PBEsol predicts that tetragonal Na2Li2SSe (#99) has an atomic volume of 18.4 Å^3/atom.

r²SCAN gives orthorhombic CaLaRhPt (#38) an atomic volume of 23.3 Å^3/atom.

r²SCAN predicts that tetragonal Mg2PdNi (#123) has an atomic volume of 14.7 Å^3/atom.

r²SCAN-L predicts that orthorhombic InGa2AlAs4 (#38) (-1% [100] uniaxial strain) has an atomic volume of 24.2 Å^3/atom.

r²SCAN gives hexagonal SbCu (#194) an atomic volume of 19.3 Å^3/atom.

HSE06 predicts that cubic Mg6In2N (#225) has an atomic volume of 19.4 Å^3/atom.

HSE12+SOC predicts that SrAuZn3 (Fmm2) has an atomic volume of 21.3 Å^3/atom.

mBEEF predicts that rhombohedral InGa2Zn (#166) (remark: doubtful: the cell isn't fully relaxed) has an atomic volume of 19.6 Å^3/atom.

HSE12s gives V2MoRu (P4/mmm) an atomic volume of 13.5 Å^3/atom.

r²SCAN predicts that rhombohedral K2PbGeBr6 (#146) (3 GPa) has an atomic volume of 31.3 Å^3/atom.

PET-OMAD-S (machine-learned potential) predicts that Sc2In2AlN5 (R3m) (at 2 GPa) has an atomic volume of 11.0 Å^3/atom.

PET-OMat-S (machine-learned potential) predicts that monoclinic Ca2La4CoNi3 (#8) ((001) in-plane biaxial strain of +2%) has an atomic volume of 26.9 Å^3/atom.

r²SCAN predicts that cubic NbVMo2 (#225) has an atomic volume of 15.5 Å^3/atom.

PBEsol gives orthorhombic Na2AgBi (#63) an atomic volume of 26.8 Å^3/atom.

SevenNet-0 (machine-learned potential) gives rhombohedral CsBa2O6I (#146) an atomic volume of 21.2 Å^3/atom.

r²SCAN predicts that Sc3O (P63/mcm) has an atomic volume of 18.3 Å^3/atom.

r²SCAN+D4 gives orthorhombic LaAgCuZn3 (#38) an atomic volume of 17.8 Å^3/atom.

r²SCAN gives trigonal YTiZr (#156) an atomic volume of 23.8 Å^3/atom.

HSE06 gives hexagonal Ga2AlP3 (#186) an atomic volume of 20.5 Å^3/atom.

r²SCAN predicts that EuMn2P2 (P-3m1) has an atomic volume of 18.2 Å^3/atom.

rVV10 predicts that cubic SrCl2 (-0.8% [110] uniaxial strain) has an atomic volume of 28.3 Å^3/atom. Experiment gives unstrained SrCl2 (Fm-3m) a volume of 28.30 Å³/atom (diffraction).

SevenNet-0 (machine-learned potential) predicts that hexagonal TiAgZn (#187) has an atomic volume of 16.5 Å^3/atom.

LDA gives Be2Ti (P6/mmm) an atomic volume of 10.9 Å^3/atom.

PBEsol gives cubic Ra2YMoO6 (#225) ((001) in-plane biaxial strain of -1.5%) an atomic volume of 14.6 Å^3/atom.